[LDA] Mg2CdHgSe4 (space group I-42m): bulk modulus B0 = 54 GPa
[DD-r2SCANH] Zn4P6N12O (space group I-43m): calculated energy gap = 5.39 eV
[PBEsol+SOC] FeCo4Cu3 (space group Pmmm): magnetic moment per atom = 1.14 Bohr magnetons per atom
[PBEsol] Mg3Y4Co2 (space group P2/m), [100] axis strained uniaxially by +0.75%: calculated energy gap = 0.00 eV
[LDA] Sr3PtIn3Sn2 (space group P-62m): density of electronic states g(E) within roughly 0.2 eV on either side of the Fermi level = 0.408 states/eV per atom
[LDA (VWN)] NbInF3 (space group Pm-3m): density of electronic states g(E) within roughly 0.2 eV on either side of the Fermi level = 1.275 states/eV per atom
[TASK] V2Cu3Ni3 (space group Pmmm), [010] axis strained uniaxially by +1.2%: magnetic moment per atom = 0.66 Bohr magnetons per atom
[r2SCAN+D3(BJ)] C10Cl4N4S4 (space group P2_1/c): mean atomic volume = 17.0 Å^3/atom
[r²SCAN] Pb4Sn4Se2Te3S3 (space group Pm): enthalpy of formation = -0.44 eV/atom
[PBEsol] CsRbBa2P2 (space group P-4m2): enthalpy of formation = -0.60 eV/atom
[r²SCAN] WMoRu5Ag (space group Amm2), (001) plane strained biaxially by +1.6%: lattice parameter along the a axis = 4.453 Å, cell length b = 5.624 Å, cell parameter along the c axis = 9.361 Å, mass per unit volume = 12.65 g/cc, mean nearest-neighbour (NN) spacing = 2.680 Å, shortest Ru–neighbor distance in the first coordination shell = 2.632 Å
[HSE06] dibarium silicate (Ba2SiO4) (space group P2_1/m), -3.6% biaxial strain parallel to (100), zero out-of-plane strain: calculated energy gap = 6.46 eV
[r²SCAN] yttrium monoselenide (YSe) (space group P6_3mc): density of electronic states g(E) within roughly 0.2 eV on either side of the Fermi level = 1.730 states/eV per atom, ⟨vF⟩ = 1.563 10⁵ m/s, energy difference ΔE vs. the rock salt (B1) structure = 522.6 meV/atom
[SOGGA11] Zr2AgNi3In2 (space group P-4m2), [001] axis strained uniaxially by -3%: density of electronic states g(E) within roughly 0.2 eV on either side of the Fermi level = 0.733 states/eV per atom, uniaxial stress (tension positive) = -1.650 GPa
[HSE06] Ca2ZnO3 (space group P-3m1): calculated energy gap = 4.69 eV
[r²SCAN] CuIrSnSe4 (space group Imma): mass per unit volume = 7.475 g/cc, mean nearest-neighbour (NN) spacing = 2.487 Å, lattice parameter along the a axis = 7.571 Å, cell length b = 7.605 Å, cell parameter along the c axis = 10.65 Å, ⟨d⟩ from the Ir site to its 6 NNs = 2.523 Å
[PBEsol+DMFT] ZrNbGaC (space group P-3m1), P3m1 ordering, 0% unlike pairs: maximum long-time d-shell magnetic moment in the paramagnetic phase = 0.077 μ_B, maximum instantaneous local moment of a d shell = 1.697 μ_B, mass enhancement m*/m = 1.042
[HSE06] Cs2LiCrH6 (space group P-3m1): magnetic moment per atom = 0.30 Bohr magnetons per atom
[PBEsol] BaSrMgGa2Bi4 (space group Cm): calculated energy gap = 0.00 eV
[r²SCAN] Ru5Pt2Ni (space group R-3m): enthalpy of formation = 0.40 eV/atom
[r²SCAN] Zn2SiS4 (space group I-42d): mean atomic volume = 20.1 Å^3/atom
[PET-OMat-S (machine-learned potential)] Lu6TaO12 (space group R-3), (0001) plane strained biaxially by -2%: mean atomic volume = 12.5 Å^3/atom
[MACE-MPA-0 (machine-learned potential)] KLiSeO4 (space group I-4m2): mean atomic volume = 24.3 Å^3/atom
[optPBE-vdW] Ta3Ru (space group P4/mmm), (001) plane strained biaxially by +0.75%: mean atomic volume = 17.3 Å^3/atom
[OFR2] Cr2CN (space group Pmmn): density of electronic states g(E) within roughly 0.4 eV on either side of the Fermi level = 0.520 states/eV per atom, relative energy vs. P-6m2 ordering = 8.039 meV/atom
[TPSS] Sr4BaS5 (space group I4/m) (remark: doubtful: it includes the strain energy of another functional's geometry): enthalpy of formation = -2.24 eV/atom
[r2SCAN+D4] alpha-SrSiO3 (space group C2/c), -1.5% biaxial strain in the (010) plane: calculated energy gap = 5.35 eV
[r2SCAN+D4] C6H14N4O4S2 (space group P-1), 0.5 GPa: mean atomic volume = 9.6 Å^3/atom [experiment: C6H14N4O4S2 (P-1) at ambient pressure: volume = 10.37 Å³/atom (100 K, diffraction)]
[rVV10] C28H14O6 (space group P2_1/c): mean atomic volume = 9.7 Å^3/atom [experiment: volume = 10.24 Å³/atom (diffraction)]
[r²SCAN] ZrFeCoIn (space group F-43m): density of electronic states g(E) within roughly 0.2 eV on either side of the Fermi level = 0.222 states/eV per atom, ⟨vF⟩ = 1.866 10⁵ m/s
[PBEsol] Li2CdSiS2Se2 (space group Fmm2): bulk modulus B0 = 41 GPa
[MVS] bismuth orthoniobate (BiNbO4) (space group Cmc2_1) (remark: doubtful): hole conductivity effective mass (directional harmonic mean) = 1.633 m0